{"compound": "monoclinic Ag4TeO5", "space_group": "C2/c, monoclinic", "method": "r²SCAN shifted to the HSE06 gap", "refractive index along the b axis at 589 nm": 2.43, "RI at 589 nm (close to the ab-plane normal)": 2.41, "principal refractive index at 589 nm (3° from a)": 2.47}
{"compound": "CsC4O2N2H3S", "space_group": "C2/m", "method": "r²SCAN", "incompressibility [GPa]": 15}
{"compound": "Na2CaFeCl6", "space_group": "P1", "method": "r²SCAN+U", "theoretical min. direct gap [eV]": 3.36}
{"compound": "monoclinic Pd6Sr2Ge", "space_group": "C2/m, monoclinic", "method": "r²SCAN", "interband ε2 at 0.5 eV": 58, "interband ε2 at 0.75 eV": 55, "interband ε2 at 1 eV": 34, "interband ε2 at 1.25 eV": 29, "interband ε2 at 1.5 eV": 21, "interband ε2 at 2 eV": 15}
{"compound": "monoclinic UGa3I7", "space_group": "Cm, monoclinic", "method": "r²SCAN+U", "ΔHf [eV/atom]": -0.62}
{"compound": "monoclinic WCaBO5", "space_group": "C2/c, monoclinic", "method": "r²SCAN+U", "average atomic basin volume of calcium from Bader analysis [Å3]": 11.8, "average atomic basin volume of tungsten from Bader analysis [Å3]": 9.5, "average atomic basin volume of boron from Bader analysis [Å3]": 1.2, "average atomic basin volume of oxygen from Bader analysis [Å3]": 12.9}
{"compound": "monoclinic ReCrO4", "space_group": "C2/m, monoclinic", "method": "r²SCAN+U", "net magnetic moment μ [μ_B/atom]": 0.00}
{"compound": "Na5UO2(HSO4)(SO4)3·H2O", "space_group": "P-1", "method": "HSE06", "theoretical bandgap [eV]": 3.91}
{"compound": "Sc4MgCu5", "space_group": "P4/mmm", "method": "r²SCAN", "optical reflectivity R at 450 nm [%]": 34, "optical reflectivity R at 550 nm [%]": 48, "optical reflectivity R at 633 nm [%]": 53, "optical reflectivity R at 650 nm [%]": 55}
{"compound": "cubic Ga8Zn3", "space_group": "Pm-3m, cubic", "method": "r²SCAN", "N(EF) [per eV per atom]": 0.30}
{"compound": "YScPd2Al4", "space_group": "Amm2", "method": "r²SCAN", "shortest Pd–Al bond length [Å]": 2.54, "shortest Sc–Pd bond length [Å]": 2.79, "shortest Y–Pd bond length [Å]": 2.81}
{"compound": "triclinic Au3MgGe", "space_group": "P-1, triclinic", "method": "r²SCAN", "Au 5d projected DOS at the Fermi level (states/eV per Au atom)": 0.062, "Ge 4s projected DOS at the Fermi level (states/eV per Ge atom)": 0.045, "Ge 4p projected DOS at the Fermi level (states/eV per Ge atom)": 0.36}
{"compound": "monoclinic NpRh2Tl2S6", "space_group": "C2/m, monoclinic", "method": "r²SCAN", "absolute local spin moment on Np including SOC [Bohr magnetons]": 2.77}
{"compound": "Pu2OSeBr2", "space_group": "Pmc21", "method": "r²SCAN+rVV10 shifted to the HSE06 gap", "theoretical absorption onset relative to the band gap [eV]": 0.03, "photon energy at which the direct absorption coefficient reaches 10 μm⁻¹ [eV]": 2.10, "absorption coefficient at 589 nm from direct transitions [per μm]": 10, "limiting efficiency of a 0.5-micrometre-thick solar cell based on the direct absorption spectrum [%]": 23.6}
{"compound": "orthorhombic Zn6ZrSc", "space_group": "Amm2, orthorhombic", "method": "r²SCAN", "small-sphere absorption in water over the 400–700 nm range [μm²/μm³]": 18, "small-sphere absorption in water over the 700–1350 nm range [μm²/μm³]": 5.2}
{"compound": "Ca3FeScSi3O12", "space_group": "Ia-3", "method": "r²SCAN+U", "atomic volume [Å3/atom]": 11.2}
{"compound": "hexagonal Bi2PtZr3Hf3", "space_group": "P-62m, hexagonal", "method": "r²SCAN", "unscreened free-electron (Drude) plasma energy [eV]": 3.26, "smallest principal Drude plasma energy ħω_p [eV]": 1.55, "ħω of the lowest plasmon [eV]": 16.98, "αs (opaque sample) [%]": 45, "luminous transmittance T_lum for a 10 nm thin film [%]": 23, "hyperbolic spectral bandwidth Δ(ħω) [eV]": 0.06}
{"compound": "orthorhombic InHgPuSb", "space_group": "Pmmm, orthorhombic", "method": "r²SCAN+rVV10", "per-atom electron population of the occupied Pu(6d) states": 2.8, "EF-referenced center of mass of the occupied Pu 6d partial DOS [eV]": -3.44, "per-atom electron population of the occupied Pu(5f) states": 5.5, "EF-referenced center of mass of the occupied Pu 5f partial DOS [eV]": -1.01, "per-atom electron population of the occupied Hg(5d) states": 9.9, "EF-referenced center of mass of the occupied Hg 5d partial DOS [eV]": -7.71}
{"compound": "tetragonal Pd6MnAs", "space_group": "P4/mmm, tetragonal", "method": "r²SCAN", "principal component of the electric field gradient at the manganese site [×10²¹ V/m²]": 0.43, "quadrupole asymmetry parameter for manganese": 0.00, "magnitude of the Mn quadrupole coupling constant [MHz]": 3.42, "Mn NQR frequency ν_NQR (highest line) [MHz]": 1.03, "principal component of the electric field gradient at the arsenic site [×10²¹ V/m²]": 0.65, "quadrupole asymmetry parameter for arsenic": 0.00}
{"compound": "rhombohedral PuTlCl6", "space_group": "R-3, rhombohedral", "method": "r²SCAN+U", "average atomic basin volume of thallium from Bader analysis [Å3]": 33.1, "average atomic basin volume of plutonium from Bader analysis [Å3]": 16.8, "average atomic basin volume of chlorine from Bader analysis [Å3]": 33.9}
{"compound": "monoclinic HgAg2GeF8", "space_group": "P2/m, monoclinic", "method": "HSE06", "theoretical bandgap [eV]": 2.87}
{"compound": "hexagonal CoUGe", "space_group": "P6_3/mmc, hexagonal", "method": "r²SCAN", "average atomic basin volume of uranium from Bader analysis [Å3]": 20.1, "average atomic basin volume of cobalt from Bader analysis [Å3]": 14.9, "average atomic basin volume of germanium from Bader analysis [Å3]": 19.0}
{"compound": "tetragonal BeSe", "space_group": "P4_2/mnm, tetragonal", "method": "r²SCAN", "∂Eg/∂p [meV/GPa]": -43.5, "theoretical derivative of the band gap with respect to ln V [eV]": 3.16, "theoretical direct band gap deformation potential ∂Eg,dir/∂ln V [eV]": 1.99, "B [GPa]": 72.8, "experimental value": "BeSe (zincblende, F-43m): bulk modulus = 92 GPa"}
{"compound": "NaCeP2Se6", "space_group": "P21/c", "method": "r²SCAN+rVV10 shifted to the HSE06 gap", "long-wavelength index of refraction": 2.40, "ε_inf": 5.78, "n(589 nm)": 2.51, "birefringence in the long-wavelength limit": 0.102, "birefringence value (Δn) at λ = 589 nm": 0.112, "Abbe number": 18}
{"compound": "Ba2AuGa", "space_group": "R3m", "method": "r²SCAN+rVV10", "small-sphere absorption in water over the 400–700 nm range [μm²/μm³]": 43, "small-sphere absorption in water over the 700–1350 nm range [μm²/μm³]": 7.2}
{"compound": "Cs2Ni(SO4)2·6H2O", "space_group": "P21/c", "method": "r²SCAN+U", "principal component of the electric field gradient at the cesium site [×10²¹ V/m²]": 3.22, "quadrupole asymmetry parameter for cesium": 0.87, "magnitude of the Cs quadrupole coupling constant [MHz]": 0.267, "Cs NQR frequency ν_NQR (highest line) [MHz]": 0.053, "principal component of the electric field gradient at the nickel site [×10²¹ V/m²]": -2.32, "quadrupole asymmetry parameter for nickel": 0.64}
{"compound": "hexagonal Pd2Ba2SbAs", "space_group": "P-6m2, hexagonal", "method": "r²SCAN+rVV10", "maximum ρλ over the transport axes [×10⁻¹⁶ Ω m²]": 184}
{"compound": "rhombohedral GaInO3", "space_group": "R-3, rhombohedral", "method": "r²SCAN", "average atomic basin volume of indium from Bader analysis [Å3]": 11.7, "average atomic basin volume of gallium from Bader analysis [Å3]": 7.3, "average atomic basin volume of oxygen from Bader analysis [Å3]": 12.2}
{"compound": "rhombohedral Y2AsP", "space_group": "R-3m, rhombohedral", "method": "r²SCAN", "principal component of the electric field gradient at the yttrium site [×10²¹ V/m²]": 0.01, "principal component of the electric field gradient at the arsenic site [×10²¹ V/m²]": 0.37, "quadrupole asymmetry parameter for arsenic": 0.00, "magnitude of the As quadrupole coupling constant [MHz]": 2.75, "As NQR frequency ν_NQR (highest line) [MHz]": 1.38, "principal component of the electric field gradient at the phosphorus site [×10²¹ V/m²]": -0.19}
{"compound": "monoclinic Tl2KRbBr4", "space_group": "P2/m, monoclinic", "method": "r²SCAN+rVV10", "magnitude of the K quadrupole coupling constant [MHz]": 0.271, "K NQR frequency ν_NQR (highest line) [MHz]": 0.150}
{"compound": "monoclinic Rb2GeTeSe2", "space_group": "C2/m, monoclinic", "method": "r²SCAN+rVV10", "DOS effective mass md* of the conduction band [mₑ]": 0.94, "Nc at 300 K [cm^-3]": 2.3e+19, "energy of the next conduction band above the lowest one [eV]": 0.72, "hole effective mass mp* [mₑ]": 1.3, "density of states effective mass of holes [mₑ]": 1.4, "effective density of states at the valence band edge at 300 K [cm^-3]": 3.9e+19}
{"compound": "orthorhombic Cs5SiAs3", "space_group": "Pnma, orthorhombic", "method": "r²SCAN+rVV10", "atomic volume [Å3/atom]": 37.8, "experimental value": "volume = 38.42 Å³/atom (diffraction)"}